First-principles data

Task: estimate the DFT (r2SCAN) result for CaIrSn5 [P4/mmm].
Answer: volume 24.4 Å³/atom

Measurements on KBaYSi2O7 (P21/c) find a volume of 14.76 Å³/atom (diffraction).
Task: estimate the DFT (r2SCAN) result for KBaYSi2O7 [P21/c, monoclinic].
Answer: volume 14.8 Å³/atom

Task: estimate the DFT (r2SCAN) result for BaNiCuGa [R3m].
Answer: volume 21.6 Å³/atom

Q: What does r2SCAN+U give for Rb3CeV2O8 [P-3m1, trigonal]?
A: The volume is 18.4 Å³/atom.

In the lab, C7H8CuIN2O2 (P-1) shows a volume of 11.41 Å³/atom (296 K, diffraction).
Task: estimate the r2SCAN+rVV10 result for C7H8CuIN2O2 [P-1].
Answer: volume 10.6 Å³/atom

Task: estimate the r2SCAN+rVV10 result for Na3Nd2TmTe6 [C2/m, monoclinic].
Answer: volume 32.0 Å³/atom

Q: What does DFT (r2SCAN) give for Sr2AgHg [Amm2, orthorhombic]?
A: The volume is 32.6 Å³/atom.

Q: What does DFT (r2SCAN) give for V2MoPt [P4/mmm, tetragonal]?
A: The volume is 14.5 Å³/atom.